First-principles data

With Boltzmann equation in r2SCAN, we obtain for beta-Mg3As2 (space group P-3m1) an off-diagonal fraction κ_OD/κ_L at room temperature (BTE, r2SCAN) of 10.61 %, a κ_ph anisotropy ratio (max/min, 300 K, r2SCAN-BTE) of 1.13, a r2SCAN BTE phonon thermal conductivity κ_ph in the direction of poorest heat conduction at room temperature of 1.89 W/mK, a mean fractional phonon linewidth at room temperature from r²SCAN Boltzmann transport calculations of 4.69 %, an average lattice thermal conductivity at room temperature from the Boltzmann transport equation with r2SCAN of 1.97 W/mK and an average lattice thermal conductivity at room temperature for a grain size of 20 nm (r2SCAN) of 1.26 W/mK.
Calculations on InGa2N3 (space group Cmc21) with Boltzmann equation in r2SCAN yield an off-diagonal fraction κ_OD/κ_L at room temperature (BTE, r2SCAN) of 0.18 %, a κ_ph anisotropy ratio (max/min, 300 K, r2SCAN-BTE) of 1.10, a r2SCAN BTE phonon thermal conductivity κ_ph in the direction of poorest heat conduction at room temperature of 62.91 W/mK, a mean fractional phonon linewidth at room temperature from r²SCAN Boltzmann transport calculations of 0.26 % and an average κ_L (r2SCAN, 300 K) of 66.4 W/mK.
Calculations on MgIn2S4 (space group Fd-3m) with Boltzmann equation in r2SCAN yield an off-diagonal fraction κ_OD/κ_L at room temperature (BTE, r2SCAN) of 6.00 %, a κ_ph anisotropy ratio (max/min, 300 K, r2SCAN-BTE) of 1.00, a r2SCAN BTE phonon thermal conductivity κ_ph in the direction of poorest heat conduction at room temperature of 6.68 W/mK, a mean fractional phonon linewidth at room temperature from r²SCAN Boltzmann transport calculations of 2.10 %, an average lattice thermal conductivity at room temperature from the Boltzmann transport equation with r2SCAN of 6.68 W/mK and an average lattice thermal conductivity at room temperature for a grain size of 20 nm (r2SCAN) of 1.84 W/mK.
Calculations on Ca2GeO4 (space group Pnma) with Boltzmann equation in r2SCAN yield an off-diagonal fraction κ_OD/κ_L at room temperature (BTE, r2SCAN) of 5.00 %, a κ_ph anisotropy ratio (max/min, 300 K, r2SCAN-BTE) of 1.57, a r2SCAN BTE phonon thermal conductivity κ_ph in the direction of poorest heat conduction at room temperature of 5.14 W/mK, a mean fractional phonon linewidth at room temperature from r²SCAN Boltzmann transport calculations of 1.60 % and an average κ_L (r2SCAN, 300 K) of 7.06 W/mK. When Ca2GeO4 (cunyite, Pnma) is measured, the thermal conductivity is 0.03 W/(cm K), or 3 W/(m K) (298 K, Cr4+-doped laser crystal).
With Boltzmann equation in r2SCAN, we obtain for half-Heusler NbFeSb an off-diagonal fraction κ_OD/κ_L at room temperature (BTE, r2SCAN) of 0.00 %, a κ_ph anisotropy ratio (max/min, 300 K, r2SCAN-BTE) of 1.00, a r2SCAN BTE phonon thermal conductivity κ_ph in the direction of poorest heat conduction at room temperature of 30.56 W/mK, a mean fractional phonon linewidth at room temperature from r²SCAN Boltzmann transport calculations of 0.50 % and an average κ_L (r2SCAN, 300 K) of 30.56 W/mK. Experiment gives NbFeSb (F-43m) a thermal conductivity of 14 W/(m K) (polycrystal, 295 K, laser flash).
With Boltzmann equation in r2SCAN+rVV10, we obtain for AgZn2AlS4 (space group I-42m) an off-diagonal fraction κ_OD/κ_L at room temperature (BTE, r2SCAN) of 2.70 %, a κ_ph anisotropy ratio (max/min, 300 K, r2SCAN-BTE) of 1.38, a r2SCAN BTE phonon thermal conductivity κ_ph in the direction of poorest heat conduction at room temperature of 3.45 W/mK, a mean fractional phonon linewidth at room temperature from r²SCAN Boltzmann transport calculations of 1.87 % and an average κ_lat (r2SCAN+vdW, 300 K) of 4.3 W/mK.
Calculations on MgZnTeSe (space group R3m) with Boltzmann equation in r2SCAN yield an off-diagonal fraction κ_OD/κ_L at room temperature (BTE, r2SCAN) of 0.44 %, a κ_ph anisotropy ratio (max/min, 300 K, r2SCAN-BTE) of 1.33, a r2SCAN BTE phonon thermal conductivity κ_ph in the direction of poorest heat conduction at room temperature of 11.45 W/mK, a mean fractional phonon linewidth at room temperature from r²SCAN Boltzmann transport calculations of 0.81 % and an average κ_L (r2SCAN, 300 K) of 14.0 W/mK.
Calculations on pyrite-type CdO2 with Boltzmann equation in r2SCAN yield an off-diagonal fraction κ_OD/κ_L at room temperature (BTE, r2SCAN) of 3.28 %, a κ_ph anisotropy ratio (max/min, 300 K, r2SCAN-BTE) of 1.00, a r2SCAN BTE phonon thermal conductivity κ_ph in the direction of poorest heat conduction at room temperature of 9.78 W/mK, a mean fractional phonon linewidth at room temperature from r²SCAN Boltzmann transport calculations of 1.90 % and an average κ_L (r2SCAN, 300 K) of 9.78 W/mK.
With Boltzmann equation in r2SCAN+rVV10, we obtain for CaCd4Te5 (space group I-4m2) an off-diagonal fraction κ_OD/κ_L at room temperature (BTE, r2SCAN) of 7.65 %, a κ_L,max/κ_L,min (r2SCAN+vdW, 300 K) of 2.66, a κ_lat along the lowest-conductivity axis (T = 300 K, r2SCAN+rVV10) of 0.74 W/mK, an average frequency-normalised phonon broadening at room temperature from r2SCAN including dispersion interactions of 2.9 % and an average lattice thermal conductivity at room temperature from the Boltzmann transport equation with r2SCAN of 1.55 W/mK.
With Boltzmann equation in r2SCAN, we obtain for LiGd2RuO6 (space group P2_1/c) an off-diagonal fraction κ_OD/κ_L at room temperature (BTE, r2SCAN) of 10.11 % and a r2SCAN average phonon linewidth-to-frequency ratio at room temperature of 3.1 %.
With Boltzmann equation in r2SCAN, we obtain for Cd4Se3S (space group R3m) an off-diagonal fraction κ_OD/κ_L at room temperature (BTE, r2SCAN) of 2.00 %, a κ_ph anisotropy ratio (max/min, 300 K, r2SCAN-BTE) of 1.01, a r2SCAN BTE phonon thermal conductivity κ_ph in the direction of poorest heat conduction at room temperature of 6.02 W/mK, a mean fractional phonon linewidth at room temperature from r²SCAN Boltzmann transport calculations of 2.40 % and an average κ_L (r2SCAN, 300 K) of 6.05 W/mK.
With Boltzmann equation in r2SCAN, we obtain for B (space group Pnnm) an off-diagonal fraction κ_OD/κ_L at room temperature (BTE, r2SCAN) of 1.31 %, a κ_ph anisotropy ratio (max/min, 300 K, r2SCAN-BTE) of 2.22, a κ_lat along the lowest-conductivity axis (T = 300 K, r²SCAN) of 27.9 W/mK, a mean fractional phonon linewidth at room temperature from r²SCAN Boltzmann transport calculations of 0.58 % and an average lattice thermal conductivity at room temperature from the Boltzmann transport equation with r2SCAN of 42.98 W/mK. In experiments on B (β, R-3m), the thermal conductivity is 0.27 W/(cm K) (single crystal, 290 K, averaged over crystal directions).
Calculations on Mg4TeSe2S (space group P-4m2) with Boltzmann equation in r2SCAN yield an off-diagonal fraction κ_OD/κ_L at room temperature (BTE, r2SCAN) of 0.66 %, a κ_ph anisotropy ratio (max/min, 300 K, r2SCAN-BTE) of 1.80, a r2SCAN BTE phonon thermal conductivity κ_ph in the direction of poorest heat conduction at room temperature of 6.86 W/mK, a r2SCAN average phonon linewidth-to-frequency ratio at room temperature of 0.8 % and an average lattice thermal conductivity at room temperature from the Boltzmann transport equation with r2SCAN of 10.52 W/mK.
With Boltzmann equation in r2SCAN, we obtain for polar orthorhombic ZrO2 an off-diagonal fraction κ_OD/κ_L at room temperature (BTE, r2SCAN) of 6.00 %, a κ_ph anisotropy ratio (max/min, 300 K, r2SCAN-BTE) of 1.25, a κ_lat along the lowest-conductivity axis (T = 300 K, r²SCAN) of 7.80 W/mK, a mean fractional phonon linewidth at room temperature from r²SCAN Boltzmann transport calculations of 1.90 % and an average lattice thermal conductivity at room temperature from the Boltzmann transport equation with r2SCAN of 8.57 W/mK. In the lab, ZrO2 (phase not stated) shows a thermal conductivity of 2.1 W/(m K) (ceramic, 298 K).
Calculations on In2Se2S (space group I41md) with Boltzmann equation in r2SCAN yield an off-diagonal fraction κ_OD/κ_L at room temperature (BTE, r2SCAN) of 8.33 %, a κ_ph anisotropy ratio (max/min, 300 K, r2SCAN-BTE) of 1.14, a r2SCAN BTE phonon thermal conductivity κ_ph in the direction of poorest heat conduction at room temperature of 1.23 W/mK, a mean fractional phonon linewidth at room temperature from r²SCAN Boltzmann transport calculations of 5.57 % and an average κ_L (r2SCAN, 300 K) of 1.34 W/mK.
Calculations on orthorhombic MgSiN2 (space group Pna2_1) with Boltzmann equation in r2SCAN yield an off-diagonal fraction κ_OD/κ_L at room temperature (BTE, r2SCAN) of 0.53 %, a κ_ph anisotropy ratio (max/min, 300 K, r2SCAN-BTE) of 1.13, a r2SCAN BTE phonon thermal conductivity κ_ph in the direction of poorest heat conduction at room temperature of 53.65 W/mK, a mean fractional phonon linewidth at room temperature from r²SCAN Boltzmann transport calculations of 0.41 % and an average κ_L (r2SCAN, 300 K) of 58.3 W/mK. As measured, it has a thermal conductivity of 23 W/(m K) (polycrystal, 300 K).
With Boltzmann equation in r2SCAN, we obtain for Y2O2(O2) (space group C2/m) an off-diagonal fraction κ_OD/κ_L at room temperature (BTE, r2SCAN) of 1.12 %, a κ_ph anisotropy ratio (max/min, 300 K, r2SCAN-BTE) of 1.21, a r2SCAN BTE phonon thermal conductivity κ_ph in the direction of poorest heat conduction at room temperature of 15.47 W/mK, a mean fractional phonon linewidth at room temperature from r²SCAN Boltzmann transport calculations of 1.23 % and an average κ_L (r2SCAN, 300 K) of 17.5 W/mK.
With Boltzmann equation in r2SCAN, we obtain for KAlTe2 (space group I4/mcm) an off-diagonal fraction κ_OD/κ_L at room temperature (BTE, r2SCAN) of 4.80 %, a κ_ph anisotropy ratio (max/min, 300 K, r2SCAN-BTE) of 4.59, a r2SCAN BTE phonon thermal conductivity κ_ph in the direction of poorest heat conduction at room temperature of 0.84 W/mK, a mean fractional phonon linewidth at room temperature from r²SCAN Boltzmann transport calculations of 1.96 %, an average lattice thermal conductivity at room temperature from the Boltzmann transport equation with r2SCAN of 1.84 W/mK and an average lattice thermal conductivity at room temperature for a grain size of 20 nm (r2SCAN) of 1.09 W/mK.
Calculations on ScSbS3 (space group P2_1/m) with Boltzmann equation in r2SCAN+rVV10 (remark: relaxed again to a c axis 8% shorter than its try's) yield an off-diagonal fraction κ_OD/κ_L at room temperature (BTE, r2SCAN) of 3.68 %, a κ_ph anisotropy ratio (max/min, 300 K, r2SCAN-BTE) of 6.68, a r2SCAN BTE phonon thermal conductivity κ_ph in the direction of poorest heat conduction at room temperature of 1.31 W/mK, a mean fractional phonon linewidth at room temperature from r²SCAN Boltzmann transport calculations of 1.68 % and an average lattice thermal conductivity at room temperature from the Boltzmann transport equation with r2SCAN of 5.21 W/mK.
With Boltzmann equation in r2SCAN, we obtain for Sr5Bi2O2 (space group P4/mmm) an off-diagonal fraction κ_OD/κ_L at room temperature (BTE, r2SCAN) of 7.69 %, a κ_ph anisotropy ratio (max/min, 300 K, r2SCAN-BTE) of 1.18, a r2SCAN BTE phonon thermal conductivity κ_ph in the direction of poorest heat conduction at room temperature of 1.93 W/mK, a mean fractional phonon linewidth at room temperature from r²SCAN Boltzmann transport calculations of 4.80 % and an average lattice thermal conductivity at room temperature from the Boltzmann transport equation with r2SCAN of 2.16 W/mK.
With Boltzmann equation in r2SCAN+rVV10, we obtain for Ca2AsCl (space group R-3m) an off-diagonal fraction κ_OD/κ_L at room temperature (BTE, r2SCAN) of 8.66 %, a κ_L,max/κ_L,min (r2SCAN+vdW, 300 K) of 1.43, a κ_lat along the lowest-conductivity axis (T = 300 K, r2SCAN+rVV10) of 1.23 W/mK, an average frequency-normalised phonon broadening at room temperature from r2SCAN including dispersion interactions of 5.1 % and an average lattice thermal conductivity at room temperature from the Boltzmann transport equation with r2SCAN of 1.59 W/mK.
With Boltzmann equation in r2SCAN+rVV10, we obtain for BiSb3Te6 (space group Pm) an off-diagonal fraction κ_OD/κ_L at room temperature (BTE, r2SCAN) of 13.09 %, a κ_ph anisotropy ratio (max/min, 300 K, r2SCAN-BTE) of 3.69, a r2SCAN BTE phonon thermal conductivity κ_ph in the direction of poorest heat conduction at room temperature of 0.49 W/mK, a mean fractional phonon linewidth at room temperature from r²SCAN Boltzmann transport calculations of 3.17 % and an average lattice thermal conductivity at room temperature from the Boltzmann transport equation with r2SCAN of 1.30 W/mK. When Bi0.5Sb1.5Te3 (alloy, R-3m) is measured, the thermal conductivity is 0.9 W/(m K) (298 K, lattice part, p-type, excess Te).
Calculations on MgCdPo2 (space group R3m) with Boltzmann equation in r2SCAN+rVV10 yield an off-diagonal fraction κ_OD/κ_L at room temperature (BTE, r2SCAN) of 1.89 %, a κ_ph anisotropy ratio (max/min, 300 K, r2SCAN-BTE) of 1.01, a r2SCAN BTE phonon thermal conductivity κ_ph in the direction of poorest heat conduction at room temperature of 2.67 W/mK, a mean fractional phonon linewidth at room temperature from r²SCAN Boltzmann transport calculations of 2.53 % and an average κ_lat (r2SCAN+vdW, 300 K) of 2.7 W/mK.
With Boltzmann equation in r2SCAN, we obtain for BeB2C2 (space group Pmmn) an off-diagonal fraction κ_OD/κ_L at room temperature (BTE, r2SCAN) of 0.49 %, a κ_ph anisotropy ratio (max/min, 300 K, r2SCAN-BTE) of 3.84, a r2SCAN BTE phonon thermal conductivity κ_ph in the direction of poorest heat conduction at room temperature of 42.71 W/mK, a mean fractional phonon linewidth at room temperature from r²SCAN Boltzmann transport calculations of 0.43 % and an average κ_L (r2SCAN, 300 K) of 122.17 W/mK.
With Boltzmann equation in r2SCAN, we obtain for Sr3MoO6 (space group R-3) an off-diagonal fraction κ_OD/κ_L at room temperature (BTE, r2SCAN) of 7.14 %, a κ_ph anisotropy ratio (max/min, 300 K, r2SCAN-BTE) of 1.23, a r2SCAN BTE phonon thermal conductivity κ_ph in the direction of poorest heat conduction at room temperature of 4.60 W/mK, a r2SCAN average phonon linewidth-to-frequency ratio at room temperature of 2.5 % and an average κ_L (r2SCAN, 300 K) of 5.29 W/mK.
With Boltzmann equation in r2SCAN, we obtain for BaSeF (space group C2/m) an off-diagonal fraction κ_OD/κ_L at room temperature (BTE, r2SCAN) of 5.35 %, a κ_ph anisotropy ratio (max/min, 300 K, r2SCAN-BTE) of 1.62, a r2SCAN BTE phonon thermal conductivity κ_ph in the direction of poorest heat conduction at room temperature of 1.60 W/mK, a mean fractional phonon linewidth at room temperature from r²SCAN Boltzmann transport calculations of 2.67 % and an average κ_L (r2SCAN, 300 K) of 2.19 W/mK.
Calculations on CsDyZnTe3 (space group Cmcm) with Boltzmann equation in r2SCAN yield an off-diagonal fraction κ_OD/κ_L at room temperature (BTE, r2SCAN) of 8.30 %, a κ_ph anisotropy ratio (max/min, 300 K, r2SCAN-BTE) of 4.26, a r2SCAN BTE phonon thermal conductivity κ_ph in the direction of poorest heat conduction at room temperature of 0.34 W/mK, a r2SCAN average phonon linewidth-to-frequency ratio at room temperature of 2.7 % and an average κ_L (r2SCAN, 300 K) of 0.872 W/mK.
Calculations on thortveitite-type Sc2Si2O7 with Boltzmann equation in r2SCAN yield an off-diagonal fraction κ_OD/κ_L at room temperature (BTE, r2SCAN) of 4.33 %, a κ_ph anisotropy ratio (max/min, 300 K, r2SCAN-BTE) of 1.10, a r2SCAN BTE phonon thermal conductivity κ_ph in the direction of poorest heat conduction at room temperature of 8.97 W/mK, a mean fractional phonon linewidth at room temperature from r²SCAN Boltzmann transport calculations of 1.75 % and an average κ_L (r2SCAN, 300 K) of 9.54 W/mK. As measured, Sc2Si2O7 (C2/m) has a thermal conductivity of 9.3 W/(m K) (polycrystal, 295 K, steady-state thermoreflectance).
With Boltzmann equation in r2SCAN+rVV10, we obtain for Ba3(BO3)As (space group P6_3/mmc) an off-diagonal fraction κ_OD/κ_L at room temperature (BTE, r2SCAN) of 6.83 %, a κ_ph anisotropy ratio (max/min, 300 K, r2SCAN-BTE) of 1.37, a r2SCAN BTE phonon thermal conductivity κ_ph in the direction of poorest heat conduction at room temperature of 1.53 W/mK, a mean fractional phonon linewidth at room temperature from r²SCAN Boltzmann transport calculations of 3.15 % and an average lattice thermal conductivity at room temperature from the Boltzmann transport equation with r2SCAN of 1.91 W/mK.
Calculations on ScInS3 (space group Cmc21) with Boltzmann equation in r2SCAN+rVV10 yield an off-diagonal fraction κ_OD/κ_L at room temperature (BTE, r2SCAN) of 2.39 %, a κ_ph anisotropy ratio (max/min, 300 K, r2SCAN-BTE) of 5.67, a r2SCAN BTE phonon thermal conductivity κ_ph in the direction of poorest heat conduction at room temperature of 1.36 W/mK, a mean fractional phonon linewidth at room temperature from r²SCAN Boltzmann transport calculations of 1.81 % and an average lattice thermal conductivity at room temperature from the Boltzmann transport equation with r2SCAN of 4.91 W/mK.
With Boltzmann equation in r2SCAN, we obtain for BaHgO2 (space group R-3m) an off-diagonal fraction κ_OD/κ_L at room temperature (BTE, r2SCAN) of 1.64 %, a κ_ph anisotropy ratio (max/min, 300 K, r2SCAN-BTE) of 1.67, a r2SCAN BTE phonon thermal conductivity κ_ph in the direction of poorest heat conduction at room temperature of 5.93 W/mK, a mean fractional phonon linewidth at room temperature from r²SCAN Boltzmann transport calculations of 3.51 % and an average κ_L (r2SCAN, 300 K) of 7.3 W/mK.
With Boltzmann equation in r2SCAN+rVV10, we obtain for MgAl2S4 (space group P-3m1) an off-diagonal fraction κ_OD/κ_L at room temperature (BTE, r2SCAN) of 0.60 %, a κ_L,max/κ_L,min (r2SCAN+vdW, 300 K) of 8.63, a r2SCAN BTE phonon thermal conductivity κ_ph in the direction of poorest heat conduction at room temperature of 3.08 W/mK, an average frequency-normalised phonon broadening at room temperature from r2SCAN including dispersion interactions of 1.0 % and an average lattice thermal conductivity at room temperature from the Boltzmann transport equation with r2SCAN of 18.77 W/mK.